Crystal	Space group	Case	observed	Method	Remark	Result
perovskite cadmium metastannate	-	Ga_{Sn} defect, 1/8 substitution	-	r2SCAN+D3(BJ)-ATM	-	net magnetic moment of the simulation cell (spin only) 0.998 μB; maximum local spin moment 0.126 μB
Nb3TiS8	P-3m1	-	-	r2SCAN+rVV10	doubtful: it includes the strain energy of another functional's geometry	excess enthalpy over a mechanical mixture of P-3m1 TiS2 and P-3m1 NbS2 1.635 meV/atom
AlGa2P3	Cm	neutral V_{Al} defect (site 1 of 2), 36-atom supercell, referenced to the pure elements	-	GGA-PBEsol	doubtful	defect formation energy 4.86 eV
ordered W1.5Mo1.5CrN4	P3m1	-	-	PBEsol+DMFT	-	largest long-lived d-shell local moment in the paramagnetic state 0.950 μB; largest unscreened (instantaneous) d-shell local moment 2.099 μB
GaSe (gallium selenide)	P-6m2	-	band gap = 2.0 eV (300 K)	RS-DDH	-	theoretical widest gap in the density of states around EF 1.832 eV; theoretical HOMO-LUMO gap 1.832 eV
NiTa2O6 (nickel tantalate)	P4_2/mnm	Ag_{Ta} defect, Ag doping level: 25%	-	vdW-DF2	doubtful: the moment doesn't fit the electron count, so bands are partly filled on this k-mesh	net magnetic moment of the simulation cell (spin only) 1.2 μB; maximum local spin moment 0.854 μB
Cr2HfVN4	R3m	-	-	PET-OMat-S (machine-learned potential)	-	formation energy per atom -0.91 eV atom⁻¹
Co2Ir	P-6m2	-	-	r²SCAN	not the ground state; doubtful	lowest ω_opt(Γ) (< 0 if imaginary) 58.36 1/cm
Sn5Pd2La4 (110)	C2/m	film thickness 12.9 Å	-	vdW-DF-C09	-	density of states within about 0.2 eV of the Fermi energy 0.703 states/eV per atom
NbZr3C2N2 (11-20)	P-6m2	film thickness 4.8 Å	-	r²SCAN	-	density of states within about 0.2 eV of the Fermi energy 0.642 states/eV per atom
YCu4Al2	I4/mmm	(101) surface, 11.9 Å film	-	LDA	-	work function φ 4.88 eV
ordered PbS0.2Se0.4Te0.4	C2/m	neutral Cu_{i} defect, simulation box of 30 atoms	-	r²SCAN	-	displacement d_max of the most displaced host atom 0.245 Å
SnNbHf	I4/mmm	-	-	rev-vdW-DF2	doubtful: it includes the strain energy of another functional's geometry	formation energy per atom -0.30 eV atom⁻¹
half-Heusler CoNbGe (110)	-	film thickness 10.0 Å	-	HISS	-	electron affinity 4.01 eV
Cu3Si (tricopper silicide)	C2/m	Zn_{Si} defect, 1/8 substitution	-	GGA-PBEsol	-	substitution energy E_sub -0.12 eV
Ge4P5N3	R3	-	-	WC	-	density of states within about 0.4 eV of the Fermi energy 0.220 states/eV per atom